First-principles data

We ran r2SCAN on a neutral vacant Te site (Va$_\text{Te}$) in Cd$_3$Se$_2$Te [No. 36] (36-atom supercell, referenced to the pure elements) and found that its formation energy E$_f$ is 2.96 eV.
We ran vdW-DF-cx on a sheet of BiSbTe3 [R3m] (2 layers) (remark: doubtful) and found that its electron affinity is 4.45 eV.
We ran PBE on a (110) slab of ordered Zr$_{0.5}$Ti$_{0.5}$N [No. 123] (4.5 Å thin film) and found that its work function Φ is 2.52 eV.
We ran PBE+D3(BJ) on a sheet of ZrSSe [No. 156] (1L nanosheet) and found that its valence band maximum below the vacuum level is 5.80 eV.
When NaAuF4 [I4/mcm] is calculated with HSE06, the calculated band gap is 4.27 eV.
We ran HSE06 on TiO2 [Pnma] and found that its calculated lowest direct bandgap is 4.990 eV. Measurements on TiO2 (anatase, I41/amd) find a smallest direct gap of 3.98 eV (experiment quoted from earlier work).
When a sheet of ordered Hf$_{0.5}$Zr$_{0.5}$S$_2$ [No. 10] (1L nanosheet) is calculated with MACE-MPA-0+D3(BJ) (machine-learned potential), the energy of cleavage is 0.42 J/m2.
We ran PET-OMat-S (machine-learned potential) on a neutral Cd-on-Mg antisite (site 2 of 2) in Mg4CdZnO6 [P-3m1] (48-atom cell, from the pure elements) and found that its formation energy E$_f$ is 4.01 eV.